PBEsol predicts that Zn$_{2}$Cr$_{3}$AlSe$_{8}$ (R$\bar{3}$m) has a largest spin moment on one atom of 2.735 μB.

HSE06 predicts that a film with its surfaces parallel to the (101) planes of Mn$_{3}$N$_{2}$ (~11 Å thick, outermost Mn replaced by Cd) (remark: doubtful) has a work function of 3.93 eV.

r²SCAN gives ordered Ta$_{0.75}$Nb$_{2.25}$Cr (Pm$\bar{3}$m) a density of 10.10 g/cm³, a mean distance to the nearest neighbour of 2.764 Å, a lattice constant a of 6.391 Å, a mean distance from Nb to its 8 nearest neighbours of 2.767 Å and a mean distance from Ta to its 8 nearest neighbours of 2.770 Å.

r2SCAN+D3(BJ) gives VAlO$_{3}$ (P2$_{1}$/m) (remark: not the ground state; doubtful) a hole mass (harmonic mean over directions) of 2.894 m_e.

r2SCAN+SOC predicts that the (001) surface of TiTaMo2 (Cmcm) (6.7 Å film) has a density of states within about 0.2 eV of the Fermi level of 0.980 states/eV per atom.

LDA predicts that a 2D sheet of Bi$_{2}$SSeI$_{2}$ (Pm) (2 layers thick) (remark: doubtful) has an electron affinity of 4.80 eV.

r²SCAN gives Ir$_{4}$PtCu (Amm2) a lattice constant a of 4.462 Å, a lattice constant b of 8.093 Å, a lattice constant c of 4.677 Å, a density of 20.20 g/cm³, a mean distance to the nearest neighbour of 2.689 Å and a mean distance from Pt to its 12 nearest neighbours of 2.715 Å.

r²SCAN gives a (111) slab of cubic I₆PdRb₂ (6.4 Å film) an ionization potential of 5.78 eV.

r2SCAN+D3(BJ)+SOC gives a neutral Au vacancy in Mg2AuIn (P4/mmm) (32-atom cell, from the pure elements) (remark: doubtful: it includes the strain energy of another functional's geometry) a formation energy of 1.15 eV.

r²SCAN predicts that the LaNiO$_{6}$I(11$\bar{2}$0) surface (P312) (10.4 Å thin film) has a net magnetic moment of 0.11 μB per atom.

LDA gives the MgRu$_{2}$Al$_{3}$(110) surface (P4/mmm) (8.7 Å thin film) a work function of 4.62 eV.

HSE06 predicts that Ni-site Pt (PtNi) in a sheet of NiS$_{2}$ (1 out of 8) (remark: doubtful: it includes the strain energy of another functional's geometry) has a substitution energy of 0.03 eV.

PBEsol predicts that Ir$_{4}$CuAl$_{5}$ (P4/mmm) has a density of states within about 0.2 eV of the Fermi level of 0.198 states/eV per atom.

MACE-MPA-0 (machine-learned potential) predicts that Sc$_{3}$In$_{2}$AlN$_{6}$ (P2/m) has a formation energy of -1.02 eV per atom.

HISS predicts that Hf substituting for Sc in MgScCrS4 (Imma) (1 in 4) (remark: doubtful: the moment doesn't fit the electron count, so bands are partly filled on this k-mesh) has a theoretical widest gap near the Fermi level of 2.579 eV, a theoretical gap between filled and empty levels of 0.000 eV, a net spin moment of the cell of 12.5 μB and a largest spin moment on one atom of 3.169 μB.

PBEsol predicts that Cu substituting for Pd (5-fold site) in LaPd2SbP (Cmme) (1 in 12) has a density of states within about 0.4 eV of the Fermi level of 0.399 states/eV per atom.

HISS predicts that PbSnSTe (Cm) has a theoretical band gap of 0.77 eV.

r²SCAN predicts that the ZrMoGe(001) surface (Pnma) (16.6 Å thin film) has a surface energy of 2.29 J/m².

EAM (force field) predicts that the MgAg$_{2}$Cu(100) surface (I4/mmm) (8.0 Å thin film) has a surface energy of 0.89 J/m².

PET-OMat-S (machine-learned potential) predicts that Li2PbSnS2Se2 (P2) (remark: doubtful: it relaxed to a cell whose proportions differ from the given one's by over 8%) has a volume of 24.7 Å³ per atom.

rVV10 gives ZrTi3Se8 (R-3m) a density of states within about 0.4 eV of the Fermi level of 0.319 states/eV per atom, a shear modulus (Hill average) of 13.59 GPa, a Young's modulus (Hill average) of 36.04 GPa, an elastic constant C11 of 98.72 GPa, an elastic constant C12 of 24.57 GPa and an elastic constant C13 of 14.00 GPa.

MACE-MPA-0 (machine-learned potential) predicts that a neutral As vacancy in CdPbAs2 (I-42d) (32-atom cell, from the pure elements) has a formation energy of 0.25 eV.

In experiments on undoped InGaZnO4 (R-3m), the band gap is 3.27 eV (powder, optical gap). HSE06 gives Ga-site Si (SiGa) in InGaZnO$_{4}$ (Cmcm) (1 out of 4) a theoretical widest gap near the Fermi level of 2.389 eV and a theoretical gap between filled and empty levels of 0.000 eV.

r²SCAN predicts that a 2D sheet of TaPtS$_{2}$Se$_{2}$ (Cm) (1 layer thick) (remark: doubtful: it includes the strain energy of another functional's geometry) has a formation energy of -0.67 eV per atom.

LDA predicts that BaSr3Si6 (Amm2) (remark: doubtful: it includes the strain energy of another functional's geometry) has an energy of mixing from Sr2Si3 and Ba2Si3 in the Cmcm structure of -1.193 meV/atom.

mBEEF predicts that the RbK₂NbO₄ (100) surface (#121) (14.8 Å film) has an ionization potential of 5.40 eV.

BLYP predicts that a neutral vacant Al site (VAl) in Zn$_{3}$Al (P4/mmm) (32-atom supercell) has a density of states within about 0.4 eV of the Fermi level of 0.282 states/eV per atom.

HSE06 predicts that the Y$_{4}$Zn$_{3}$Sn(10$\bar{1}$0) surface (R$\bar{3}$m) (5.8 Å thin film) has a work function of 3.39 eV.

rVV10 predicts that As$_{4}$S$_{3}$O (P1) has a formation energy of -0.30 eV per atom.

AM05 predicts that Sc$_{4}$As$_{2}$PSe (P4/mmm) (remark: doubtful: it includes the strain energy of another functional's geometry) has a formation energy of -1.56 eV per atom.

HSE03 predicts that Fe$_{2}$Co$_{2}$Al$_{7}$ (C2/m) has a density of states within about 0.4 eV of the Fermi level of 0.177 states/eV per atom, a spin polarisation near the Fermi level of 6.00 % and a largest spin moment on one atom of 2.361 μB.

r2SCAN+rVV10 predicts that Mn substituting for Ru in RuSn2 (I4/mcm) (1 in 8) has a substitution energy of -0.17 eV.